Simulation summary

Q: What does r2SCAN give for NaLiO (C2/m)?
A: The mean atomic volume is 11.2 Å³ per atom.

Q: What does r2SCAN give for triclinic KPd4S8 (P-1, No. 2)?
A: The net magnetic moment μ is 0.00 μ_B/atom.

Task: estimate the r2SCAN result for RbBiF6 (R-3).
Answer: D_calc 5.07 g/cm^3 and cohesive energy per atom 3.44 eV per atom

Q: What does r2SCAN give for monoclinic KLiS2O7 (C2, No. 5)?
A: The formation energy from the elements is -1.75 eV per atom.

Q: What does r2SCAN+U+rVV10 give for tetragonal K2NiMnCl6 (P4/mbm, No. 127)?
A: The calculated energy gap is 2.45 eV.

Task: estimate the r2SCAN+rVV10 result for trigonal cuprous aluminum tetrachloride (P3121, No. 152).
Answer: calculated energy gap 3.08 eV
Experimentally, CuAlCl4 (P-42c) has an optical gap of 4.3 eV (powder, diffuse reflectance edge).

Task: estimate the r2SCAN result for orthorhombic Mg3WN4 (Cmcm, No. 63).
Answer: D_calc 4.85 g/cm^3 and cohesive energy per atom 5.07 eV per atom

Q: What does r2SCAN+rVV10 give for cubic Rb2Ge2O3 (I213, No. 199)?
A: The mean atomic volume is 19.8 Å³ per atom.

Task: estimate the an optimally tuned hybrid (PBE-based) result for monoclinic LuHS2 (P21/m, No. 11).
Answer: optimally tuned short-range exact-exchange fraction 28.5 % and ⟨r²⟩ − ⟨r⟩² of the Wannier function used for tuning 2.20 Å²

Task: estimate the r2SCAN+rVV10 result for hexagonal TlVMo3S8 (P63/mmc, No. 194).
Answer: D_calc 4.63 g/cm^3, signed distance to the hull of all other phases (positive above) 17 meV per atom and cohesive energy per atom 4.80 eV per atom

Q: What does r2SCAN give for rhombohedral Ca2Pt3O8 (R-3m, No. 166)?
A: The mean atomic volume is 13.2 Å³ per atom.
In the lab, Ca2Pt3O8 (R-3m) shows a volume of 13.13 Å³/atom (diffraction).

Q: What does HSEsol give for tetragonal Zn2SiSe4 (I-42m, No. 121)?
A: The calculated energy gap is 3.12 eV.